Ruddlesden–Popper Li2La2Ti3O10: theory against experiment

Lattice constant c. Calculations give 26.25 Å with DFT (PBEsol). Measurements give 26.56 Å (powder X-ray diffraction).

Band gap. Calculations give 2.65 eV with PBEsol+U, 2.52 eV with r²SCAN+rVV10, 2.09 eV with DFT (PBEsol), 3.63 eV with HSE06 hybrid DFT, 2.75 eV with r²SCAN+U, 2.08 eV with AM05, 2.13 eV with DFT (PBE) and 2.57 eV with r2SCAN meta-GGA. Measurements give 3.64 eV (powder).

Lattice constant a. Calculations give 3.836 Å with DFT (PBEsol). In the lab it is 3.83 Å (powder X-ray diffraction).